DFT results

rhombohedral Hf8C5 (hafnium carbide) [R-3m, #166]; PBEsol; formation energy per atom -0.82 eV per atom
monoclinic Zr4CN3 [C2/m, #12]; PET-OMAD-S (machine-learned potential); atomic volume 12.0 Å³ per atom
4Hb-TaSe2 [P63/mmc], sheet, 1 layer; LDA; electronic DOS in a window of about ±0.2 eV centered on the Fermi energy 0.603 states/eV per atom
trigonal PtSTe [P3m1, #156], iodine on the tellurium site (I_{Te}), 1 in 9; PBE+D3(BJ); electronic DOS in a window of about ±0.4 eV centered on the Fermi energy 0.317 states/eV per atom
orthorhombic ordered GeS0.5Se0.5 [Pmc21, #26], 2D slab, 2 layers; rev-vdW-DF2; theoretical bandgap 1.12 eV; vs measured: bulk GeS0.5Se0.5 (alloy, Pnma): band gap = 1.28 eV (optical absorption)
NbMo3S8 [Pmm2], neutral Nb-on-Mo antisite (site 3 of 3), 24-atom cell; r²SCAN (remark: doubtful); electronic DOS in a window of about ±0.4 eV centered on the Fermi energy 0.346 states/eV per atom
orthorhombic ordered Ta0.5Nb0.5As0.5P0.5 [Imm2, #44], (100) facet, 10.1 Å film; LDA; work function Φ 4.93 eV
tetragonal intermetallic CoNi2Al3 [P4/mmm, #123], (110) facet, 6.0 Å film; LDA (remark: doubtful: it includes the strain energy of another functional's geometry); surface energy γ 2.19 J/m2
trigonal Zr2TiN3 (zirconium titanium nitride) [P-3m1, #164], molybdenum on the titanium site (Mo_{Ti}), 1 in 4; PBEsol; lattice constant a 3.159 Å; lattice constant c 7.643 Å; average of the 6 shortest interatomic distances from the doping site 2.208 Å; volume change per atom 0.180 %
wurtzite indium(III) phosphide [P63mc, #186], (10-10) facet, 7.1 Å film; HSE06@PBE; electron affinity 3.59 eV; vs measured: InP (F-43m): electron affinity = 4.4 eV (approximate value)
cubic indium pyrosilicate [Fd-3m, #227]; PBE+D3(BJ) (remark: doubtful: it includes the strain energy of another functional's geometry); formation energy per atom -2.24 eV per atom
wurtzite indium(III) nitride, (11-20) facet, 7.1 Å film; PBEsol; ionization potential 5.43 eV
1T-niobium disulphide, neutral sulfur vacancy (V_{S}), under +1% of biaxial strain in the (0001) plane, 27-atom cell; PBE+D3(BJ); electronic DOS in a window of about ±0.4 eV centered on the Fermi energy 0.434 states/eV per atom
rhombohedral Cr2F3Cl3 [R3, #146]; LDA+U; total magnetic moment per atom 0.75 Bohr magnetons per atom
BiSbTe3 [R3m], sheet, 2 layers; HSE06@PBE; theoretical direct gap E_g,dir 0.725 eV
alpha-GeTe [R3m], neutral Ge interstitial, 32-atom cell; LDA; theoretical occupied-unoccupied gap 0.000 eV
monoclinic PbSi5Ge3C3 [Cm, #8]; r²SCAN; density ρ 4.987 g/cm3; average nearest-neighbor distance 2.061 Å; lattice constant a 15.98 Å; lattice parameter b 3.534 Å; lattice constant c 7.277 Å; conventional unit cell angle β 102.8 degrees
rhombohedral Co3NiSi4 (cobalt nickel silicide) [R3, #146], neutral nickel vacancy (V_{Ni}), 32-atom cell, from the pure elements; PBE; defect formation enthalpy ΔH_f 1.09 eV
GaTe, sheet; PBE; electron affinity 3.87 eV
tetragonal In2AlSb3 (indium aluminum antimonide) [I-4m2, #119], germanium on the aluminum site (Ge_{Al}), 1 in 5; PBE; lattice constant a 4.599 Å; lattice constant c 19.62 Å; average of the 4 shortest interatomic distances from the doping site 2.773 Å; volume change per atom 0.646 %
WTe2 [Pmn21], sheet, 1 layer; PET-MAD-S 1.6 (machine-learned potential) (remark: doubtful: it includes the strain energy of another functional's geometry); formation energy per atom -0.11 eV per atom
tetragonal intermetallic Y2PtZn [P4/mmm, #123], (110) facet, 5.0 Å film; PBEsol; theoretical bandgap 0.00 eV
rhombohedral Cs2H6SnO6 [R-3, #148]; LDA; CBM effective mass 0.42 mₑ
Ti2NbWCo8 [Pmm2], neutral Ti vacancy (next to 12 Co, 2 Nb and 2 Ti), 24-atom cell; PBEsol; electronic DOS in a window of about ±0.4 eV centered on the Fermi energy 1.466 states/eV per atom; degree of spin polarisation around E_F -4.18 %; max. atomic spin moment m_s 0.152 μ_B